Simulation summary

TaNb3P6O24 (R3, rhombohedral) / r²SCAN / average electron effective mass 16.00 m_e
SrGa2O4 (strontium gallate) (Ama2, orthorhombic) / r²SCAN shifted to the HSE06 gap / index of refraction for a-polarized light (589 nm) 1.74 / refractive index for 589 nm light polarised parallel to the b-axis 1.76 / refractive index along the c axis at 589 nm 1.77
trirutile-type manganese antimonate / HSE / calculated smallest direct gap 0.96 eV / bandgap calculated with spin–orbit coupling (SOC) 0.97 eV; vs measured: MnSb2O6 (P321): band gap = 1.78 eV (nanostructure, photoacoustic spectroscopy)
RhBiSr3O6 (R-3c, rhombohedral) / r²SCAN / average electron effective mass 5.30 m_e
Co3U3Sb4 (I-43d, cubic) / r²SCAN / ħω_p 0.38 eV / RMS Fermi velocity 0.73 ×10⁵ m/s / product of electrical resistivity ρ and carrier mean free path λ 276 ×10⁻¹⁶ Ω m² / transport spin polarization 100 %
RbFeBP2O9H (P2_1/c, monoclinic) / r²SCAN+U / rubidium electric field gradient (Vzz) -2.64 ×10²¹ V/m² / ηQ(Rb) 0.98 / absolute value of the nuclear quadrupole coupling constant of rubidium 8.51 MHz / highest ν_NQR(Rb) 4.89 MHz / iron electric field gradient (Vzz) 2.16 ×10²¹ V/m² / ηQ(Fe) 0.99
La2Ag3Al4Sn (P-4m2) / r²SCAN / 400–700 nm absorption cross section per volume of a sphere in water in the small-particle limit 15 μm²/μm³ / 700–1350 nm absorption cross section per volume of a sphere in water in the small-particle limit 6.0 μm²/μm³
Mg3FeAl12Si4O36B4 (Pm, monoclinic) / r²SCAN+U shifted to the HSE06 gap / static refractive index n(0) 1.60 / high-frequency dielectric constant ε∞ 2.57 / refractive index n (λ = 589 nm) 1.62 / birefringence in the long-wavelength limit 0.027 / optical birefringence at 589 nm 0.029 / Abbe number 73
Pb3Si2B6O16 (P-1, triclinic) / r²SCAN / electron effective mass at 16° from [11−1] 0.75 m_e / electron effective mass at 11° from [111] 1.2 m_e / electron effective mass at 12° from [1−10] 1.5 m_e
orthorhombic tungsten hexafluoride / r²SCAN+rVV10 / shortest W–F distance 1.84 angstrom
InAg6Ca5 (Immm, orthorhombic) / r²SCAN / average Bader charge of Ca 1.34 e / average Bader charge of Ag -1.12 e / average Bader charge of In -0.01 e
YCeAsO2 (I4mm, tetragonal) / r²SCAN shifted to the HSE06 gap / static refractive index n(0) 4.36 / high-frequency dielectric constant ε∞ 19.0 / refractive index n (λ = 589 nm) 1.55 / birefringence in the long-wavelength limit 1.323 / optical birefringence at 589 nm 0.389 / absorption threshold for vertical transitions at α = 1 μm⁻¹ 0.59 eV